{"formula": "C54 TiSi2", "sg": "Fddd", "case": "spin-orbit: if heavy", "xc": "r²SCAN", "phonon-limited resistivity at 300 K along the best direction in r2SCAN, with any correction for spin-orbit coupling [μΩ cm]": 10.33, "ratio of the highest to the lowest resistivity by direction in r2SCAN, with any correction for spin-orbit coupling": 1.13, "phonon-limited resistivity at 77 K by Ziman's formula in r2SCAN, with any correction for spin-orbit coupling [μΩ cm]": 0.73, "rise of the phonon-limited resistivity with temperature at 300 K in r2SCAN, with any correction for spin-orbit coupling [% per K]": 0.424, "Drude lifetime of the electrons at 300 K [fs]": 15.5, "plasma energy in r2SCAN [eV]": 5.32, "measured": "plasma energy 4.2 eV (Drude fit to optical constants)"}
{"formula": "tetragonal Y3Co2B2N3", "sg": "I4/mmm", "xc": "r²SCAN", "product of λ and the phonons' mean square energy in r2SCAN, with any correction for spin-orbit coupling [meV²]": 215, "logarithmic mean energy of the phonons that couple [meV]": 34.1}
{"formula": "rhombohedral NaIrO2", "sg": "R-3m", "case": "(10-17) face", "xc": "r²SCAN", "surface energy [J/m2]": 1.26}
{"formula": "CaGe3Si4", "sg": "P-3m1", "xc": "r²SCAN", "volume [Å³/atom]": 21.6}
{"formula": "trigonal Li2Cu5Zn5", "sg": "P3m1", "xc": "r²SCAN", "volume [Å³/atom]": 12.6}
{"formula": "orthorhombic InS", "sg": "Pnnm", "xc": "r2SCAN+rVV10", "bulk modulus [GPa]": 35}
{"formula": "orthorhombic EuZnIn", "sg": "Pnma", "xc": "r²SCAN", "shear modulus [GPa]": 30, "Young's modulus [GPa]": 73}
{"formula": "monoclinic HfVN3", "sg": "C2/c", "xc": "r²SCAN", "volume [Å³/atom]": 11.8}
{"formula": "monoclinic Rb3Ge2Br7", "sg": "P2_1/c", "xc": "the Bethe-Salpeter equation (on r2SCAN's bands)", "binding energy of the lowest singlet exciton by the Bethe-Salpeter equation [eV]": 0.713, "height of the lowest singlet exciton above the lowest triplet [meV]": 568.0, "best-polarised oscillator strength of the first bright exciton [per nm³]": 6.2, "total oscillator strength of the first bright exciton [per nm³]": 2.07, "separation of the lowest singlet from the first that isn't dark [meV]": 158, "height of the first bright exciton above the lowest singlet [meV]": 158}
{"formula": "monoclinic SrCu4Zn2", "sg": "P2_1/c", "case": "(10-1) face", "xc": "r²SCAN", "surface energy [J/m2]": 0.90}
{"formula": "orthorhombic InBr3", "sg": "Fddd", "xc": "HSE06", "theoretical band gap [eV]": 3.72}
{"formula": "orthorhombic MgAl2Ti3O10", "sg": "Amm2", "xc": "HSE06", "volume [Å³/atom]": 10.7}